Computed values

NaMg5Ni2O8 (Immm), double counting: following, bands: r2scan, kelvin: 600 / r2SCAN+DMFT at 600 K / DMFT magnetic-ion character of the band-edge states (lesser of the two edge values, 0 if there is no gap or a broad band defines it): 49 %
rhombohedral double perovskite Sr2CrOsO6, (2-1-13) facet / r2SCAN+U (remark: may be polar) / surface energy γ: 1.57 J/m2
Cr5Si3 (P6_3/mcm, no. 193) / PBEsol / volume: 11.7 Å³/atom; vs experimental value: Cr5Si3 (I4/mcm): volume = 12.18 Å³/atom (diffraction)
Ir2OsO6 (P4_2/mnm, no. 136) / r²SCAN / modulus of rigidity: 112 GPa / E-modulus: 299 GPa
Cr2SnTe5 (P3, no. 143) / r2SCAN+rVV10 / D_calc: 6.30 g/cm³ / formation energy ΔEcp relative to the most competing phases: 24 meV per atom / cohesive energy: 3.27 eV atom⁻¹ / Fermi-level density of states: 0.37 per eV per atom
magnesite (MgCO3) / r²SCAN / modulus of rigidity: 72 GPa / E-modulus: 179 GPa; vs experimental value: shear modulus = 68 GPa (magnesite, single crystal, 298 K, isotropic average), Young's modulus = 169.7 GPa (magnesite)
K2BaGd2O5 (R3m, no. 160) / r²SCAN / bulk elastic modulus: 78 GPa
ZrB (Cmcm, no. 63) / r²SCAN (remark: the magnetic order is undecided) / maximum local magnetic moment: 0.09 μB / Js: 0.10 T / absolute value of the spin polarization at EF: 33 % / magnetic energy difference ΔE = E_other − EFM (lowest-energy other order): 3.1 meV per magnetic atom
Fe2Pd (I4/mmm, no. 139) / r²SCAN / formation energy from the elements: -0.04 eV atom⁻¹
MgB2C2 (Pbcn) / diffusion Monte Carlo on cohesion (with LDA's fixed nodes) / diffusion Monte Carlo cohesive energy: 5.96 eV atom⁻¹
YScF6 (P2_1/m, no. 11) / r²SCAN / D_calc: 4.48 g/cm³ / formation energy ΔEcp relative to the most competing phases: 27 meV per atom / cohesive energy: 6.02 eV atom⁻¹
V2Cr4Ga3N3 (I4mm, no. 107) / r²SCAN / bulk elastic modulus: 137 GPa
TiZnSn6 (Fm-3m, no. 225) / r²SCAN / volume: 23.8 Å³/atom
CuMnAsO4 (Cmcm, no. 63) / r2SCAN+U / volume: 11.7 Å³/atom
PtSnO (P4_2/mmc, no. 131) / r2SCAN+rVV10 / magnetic moment per atom: 0.00 μB/atom
Cu3Si3B2 (R-3, no. 148) / r²SCAN / formation energy from the elements: 0.16 eV atom⁻¹
SrC2 (Pa-3, no. 205) / HSE06 / theoretical bandgap energy: 4.51 eV
VTlH (I4/mmm, no. 139) / r²SCAN / volume: 15.6 Å³/atom
CuSiO3 (Amm2, no. 38) / r2SCAN+U+rVV10 / theoretical lowest direct bandgap: 2.81 eV; vs experimental value: CuSiO3 (dehydrated dioptase, R-3): band gap = 3.52 eV (powder, 300 K, UV-VIS reflectance)
Nb2Mn3Si (P6_3/mmc, no. 194) / r²SCAN (remark: the magnetic order is undecided) / maximum local magnetic moment: 2.11 μB / Js: 0.00 T / absolute value of the spin polarization at EF: 0.00 % / magnetic energy difference ΔE = E_other − EFM (lowest-energy other order): -42 meV per magnetic atom
TiVSi4 (Amm2, no. 38) / r²SCAN / formation energy from the elements: -0.40 eV atom⁻¹
Ce3EuErN5 (P2_1/m, no. 11) / r²SCAN (remark: 4f moments left out; the magnetic order is undecided) / maximum local magnetic moment: 6.47 μB / Js: 0.62 T / absolute value of the spin polarization at EF: 80 % / magnetic energy difference ΔE = E_other − EFM (lowest-energy other order): 1 meV per magnetic atom
Fe3O2F5 (P21/c) / derived from the RPA on the spins' coupling (on r2SCAN+U's orbitals) / RPA stabilization energy of the lowest antiferro- or ferrimagnetic order over FM: 164 meV per magnetic atom
LaMoGa (Pnma, no. 62) / r²SCAN / D_calc: 7.64 g/cm³ / formation energy ΔEcp relative to the most competing phases: 332 meV per atom / cohesive energy: 4.26 eV atom⁻¹ / Fermi-level density of states: 0.62 per eV per atom